Simulation summary

Calculations on B4N2PSb [R3m] with rev-vdW-DF2 yield an average volume per atom of 10.6 Å^3/atom.

Experiment gives Ag2Se (P212121) a volume of 19.86 Å³/atom (290 K, diffraction). With DFT-r2SCAN, we obtain for cubic Ag₂Se [Pn3̄m] an average volume per atom of 30.0 Å^3/atom.

Calculations on rhombohedral ordered Sn₀.₅Si₀.₁₂₅Ge₀.₃₇₅ [R3m] (+0.75% uniaxial strain along [0001]) with MACE-MPA-0 (machine-learned potential) yield an average volume per atom of 28.7 Å^3/atom.

With DFT-r2SCAN, we obtain for orthorhombic CuBiBaSe₃ [Cmcm] an average volume per atom of 26.9 Å^3/atom.

Calculations on monoclinic NbMo₂VSe₈ [P2/m] with PET-OMAD-S (machine-learned potential) yield an average volume per atom of 18.9 Å^3/atom.

With DFT-r2SCAN, we obtain for orthorhombic Co₂Ru₃Ni [Amm2] (+4.5% biaxial strain in the (100) plane) an average volume per atom of 13.0 Å^3/atom.

In experiments on unstrained C20H16Br2 (P-1), the volume is 10.60 Å³/atom (133 K, diffraction). With r²SCAN+D3(BJ), we obtain for triclinic C₂₀H₁₆Br₂ [P1̄] (-0.75% biaxial strain in the (001) plane) an average volume per atom of 10.1 Å^3/atom.

With DFT-PBEsol, we obtain for orthorhombic PtCo₅WTi [Pmm2] an average volume per atom of 11.7 Å^3/atom.

Calculations on Ni5Ag3 [Cmmm] with HSE12s (remark: doubtful: it relaxed to a cell whose proportions differ from the given one's by over 8%) yield an average volume per atom of 14.7 Å^3/atom.

With DFT-r2SCAN, we obtain for Cu4ZnSn [C2/m] an average volume per atom of 13.7 Å^3/atom.

In the lab, unstrained CsO2 (I4/mmm) shows a volume of 24.55 Å³/atom (diffraction). Calculations on tetragonal CsO2 [I4/mmm] (+2.4% biaxial strain in the (001) plane) with PET-OMat-S (machine-learned potential) yield an average volume per atom of 25.7 Å^3/atom.

Experiment gives C10H8I2N2Pd (C2/c) a volume of 13.17 Å³/atom (293 K, diffraction). With r²SCAN+rVV10, we obtain for C10H8I2N2Pd [C2/c] an average volume per atom of 12.6 Å^3/atom.

With DFT-r2SCAN, we obtain for Mn2TiS4 [Cm] an average volume per atom of 18.6 Å^3/atom.

Calculations on tetragonal Pd₇Mo [I4/mmm] (-2.25% biaxial strain in the (100) plane) with DFT-r2SCAN yield an average volume per atom of 14.6 Å^3/atom.

With r²SCAN+D3(BJ), we obtain for hexagonal Mo₂NbSe₄Te₂ [P6̄m2] (+0.8% uniaxial strain along [11-20]) an average volume per atom of 23.1 Å^3/atom.

Experimentally, unstrained Al2SiO5 (P-1) has a volume of 9.14 Å³/atom (diffraction). Calculations on kyanite (Al2SiO5) [P-1] (+1.5% uniaxial strain along [010]) with PET-OMat-S (machine-learned potential) yield an average volume per atom of 9.6 Å^3/atom.

Calculations on cubic Pb₂HfCaO₆ [F4̄3m] with DFT-PBEsol yield an average volume per atom of 14.3 Å^3/atom.

With DFT (LDA), we obtain for Fe5Al3 [Im-3m] (-1% biaxial strain in the (001) plane) an average volume per atom of 10.7 Å^3/atom.

With DFT-r2SCAN, we obtain for tetragonal ordered Sn₀.₅Ge₁.₅Pb₃ [I4̄m2] (-3% biaxial strain in the (001) plane) an average volume per atom of 34.4 Å^3/atom.

Calculations on trigonal Al₂Ga₂NP₃ [P3m1] with DFT-PBEsol yield an average volume per atom of 17.7 Å^3/atom.

With DFT-PBEsol, we obtain for monoclinic Sn₄Ag₂Pd [C2/m] an average volume per atom of 21.8 Å^3/atom.

Calculations on orthorhombic AgCoTa [Cmcm] with EAM (force field) (remark: doubtful: it relaxed to a cell whose proportions differ from the given one's by over 8%) yield an average volume per atom of 15.4 Å^3/atom.

With rev-vdW-DF2, we obtain for Mn2CrSe4 [P-42m] (remark: doubtful: the run may have ended in a false, metastable or unconverged electronic or spin state) an average volume per atom of 23.9 Å^3/atom.

With EAM (force field), we obtain for Al2W5 [R-3m] an average volume per atom of 16.5 Å^3/atom.

With DFT-PBEsol, we obtain for orthorhombic Ga₃AlNiCe [Cmcm] an average volume per atom of 16.9 Å^3/atom.

Calculations on Ag2B [Immm] (at 4 GPa) with DFT-PBEsol yield an average volume per atom of 13.8 Å^3/atom.

In experiments on unstrained BiBaO3 (P21/c), the volume is 16.36 Å³/atom (diffraction). Calculations on low-temperature monoclinic BiBaO₃ [P2₁/c] (+2% biaxial strain in the (001) plane) with DFT-PBEsol yield an average volume per atom of 16.8 Å^3/atom.

Calculations on tetragonal Pb₅SSe₃Te [I4mm] with DFT-r2SCAN yield an average volume per atom of 30.4 Å^3/atom.

With DFT-PBEsol, we obtain for monoclinic Ag₃Pd₈ [C2/m] an average volume per atom of 15.1 Å^3/atom.

Calculations on DyCu2Pb [Fm-3m] with DFT-PBEsol yield an average volume per atom of 18.3 Å^3/atom.

Calculations on cubic NbTaCaBaO₆ [F4̄3m] with DFT-HSE06 yield an average volume per atom of 13.2 Å^3/atom.

Calculations on monoclinic VNb₃As₄Te₄ [C2] with DFT-r2SCAN yield an average volume per atom of 21.3 Å^3/atom.